Simulation summary

| Crystal | Symmetry | Case | Method | Remark | Result | experiment |
|---|---|---|---|---|---|---|
| TaNb2CN2 | Immm | (001) surface, 14.0 Å film | DFT-PBE | doubtful: it includes the strain energy of another functional's geometry | surface energy σ 1.62 J/m² | - |
| zinc-blende AlSb | - | - | PBE+D3 | - | calculated Eg 1.32 eV | band gap = 1.6 eV (zincblende, 0 K) |
| ordered WSe1.75S0.25 | R3m | 2D sheet, 2 layers | PBE+D3(BJ) | doubtful | VBM depth below vacuum 4.83 eV | - |
| ordered Hf0.75Zr0.25O2 | Pmm2 | F replacing O (site 2 of 6), 1 in 16 | DFT-PBEsol | doubtful: the moment doesn't fit the electron count, so bands are partly filled on this k-mesh | total magnetic moment per cell 0.790 μB; maximum spin magnetic moment on a single atom 0.118 μB | - |
| LiAg2 | P-3m1 | - | PET-OMAD-S (machine-learned potential) | - | G_VRH 29.73 GPa; E_Hill 77.91 GPa; second-order elastic constant C11 134.2 GPa; second-order elastic constant C12 58.88 GPa; second-order elastic constant C13 28.61 GPa; second-order elastic constant C33 121.4 GPa | - |
| Nb6AsP5 | C2 | - | DFT-r2SCAN | - | calculated HOMO-LUMO energy gap ΔEHL 0.000 eV | - |
| HfZr2N3 | Immm | - | DFT-PBEsol | - | electronic density of states near the Fermi level (within about 0.4 eV) 0.312 states/eV per atom; direction-averaged Drude plasma frequency 8.155 eV; direction-averaged ρλ 7.487 10⁻¹⁶ Ω m²; excess enthalpy over a mechanical mixture of Fm-3m HfN and Fm-3m ZrN -4.227 meV per atom | - |
| Rb2Cs2Se3S3 | Cm | (010) surface, 8.0 Å film | DFT-PBE | - | surface energy σ 0.17 J/m² | - |
| TaFe3 | Fm-3m | - | DFT-PBE | - | calculated Eg 0.00 eV | - |
| Rb2Pd3Se4 | Fddd | (010) surface, 8.5 Å film | PET-OMat-S (machine-learned potential) | - | surface energy σ 0.62 J/m² | - |
| Cd2SiO4 | Pbam | - | PBE+D3 | - | volume per atom 11.1 Å3/atom | - |
| AgBi2S3Br | P21/m | (010) surface, 6.0 Å film | PBE+D3(BJ) | - | VBM depth below vacuum 5.68 eV | - |
| 3R-MoSSe | R3m | - | DFT-r2SCAN | doubtful: it includes the strain energy of another functional's geometry | E_form -0.86 eV atom⁻¹ | - |
| CaGe2 | P-3m1 | (11-20) surface, 18.3 Å film | PET-OMAD-S (machine-learned potential) | - | surface energy σ 0.72 J/m² | - |
| La2Y2Sc3AlO12 | P-4 | - | MACE-MPA-0 (machine-learned potential) | - | E_form -3.52 eV atom⁻¹ | - |
| BiSbSTe2 | R3m | - | PBE+D3(BJ) | - | E_form -0.24 eV atom⁻¹ | - |
| ordered Zr0.5Ti0.5O2 | Pmn21 | - | DFT-PBE | - | calculated Eg (direct) 3.356 eV | Zr0.5Ti0.5O2 (alloy, Pbcn): band gap = 3.65 eV (diffuse reflectance at room temperature) |
| TaWO4 | I41md | (110) surface, 7.4 Å film | DFT-PBEsol | - | mean NN distance 1.946 angstrom; film thickness (nucleus to nucleus) 7.641 angstrom; separation of the closest pair of atoms 1.875 angstrom | - |
| BaEuO2 | P4/mmm | - | DFT-PBE | - | net spin moment 1.75 μ_B/atom | - |
| cubic BaZrO3 | Pm-3m | N replacing O, 16.7% N | rev-vdW-DF2 | - | total magnetic moment per cell 1 μB; maximum spin magnetic moment on a single atom 0.518 μB | - |
| Ga-I | - | (010) surface, 19.1 Å film | DFT-PBE | - | work function 4.62 eV | Ga (orthorhombic, Cmce): work function = 4.2 eV |
| Li8SrCaB4O12 | P2/m | - | DFT-PBE | - | excess enthalpy over a mechanical mixture of Pnnm Li4CaB2O6 and Pnnm Li4SrB2O6 2.453 meV per atom | - |
| ordered W0.25Mo0.75N | P-6m2 | P replacing N (next to 3 Mo and 3 W), 1 in 16 | PW91 | - | electronic density of states near the Fermi level (within about 0.4 eV) 0.420 states/eV per atom | - |
| In3P2Sb | P3m1 | As replacing P (site 1 of 2), 1 in 8 | DFT (LDA) | - | calculated HOMO-LUMO energy gap ΔEHL 0.000 eV | - |
| Ni2GaBi | Pmn21 | (100) surface, 8.1 Å film | DFT (LDA) | - | work function 4.61 eV | - |
| LiTlGe | P63mc | Sn replacing Tl, 12.5% Sn | DFT-PBEsol | - | lattice parameter a 4.508 angstrom; c lattice constant 7.385 angstrom; average bond length at the dopant site (10 nearest neighbors) 3.045 angstrom; change in average atomic volume 0.489 % | - |
| YScTaNbO8 | P2 | - | r²SCAN+D3(BJ)-ATM | doubtful | effective mass of electrons 2.65 mₑ | - |
| BiTaSe4 | Cm | 2D sheet, 1 layer | DFT (LDA) | doubtful: it includes the strain energy of another functional's geometry | E_form -0.34 eV atom⁻¹ | - |
| CrB | Cmcm | - | DFT-PBEsol | - | electronic density of states near the Fermi level (within about 0.4 eV) 0.683 states/eV per atom | - |
| GeSb2Te4 | - | neutral antisite Te on the Sb sublattice (site 2 of 2) in a sheet, 28-atom cell | DFT (LDA) | - | calculated widest band gap in the vicinity of the Fermi level 0.254 eV; calculated HOMO-LUMO energy gap ΔEHL 0.000 eV | - |
| Cd3Se2Te | P21 | Sb substituting for Se (site 1 of 2), 1 in 8 | DFT (LDA) | doubtful: it includes the strain energy of another functional's geometry | substitution energy E_sub 2.13 eV | - |
| VMoN2 | P-6m2 | Sb substituting for Mo, 1 in 8 | r²SCAN+SOC | doubtful: the average over energy may be far from the value at the Fermi level itself, and can even change the other way | electronic density of states near the Fermi level (within about 0.4 eV) 0.499 states/eV per atom | - |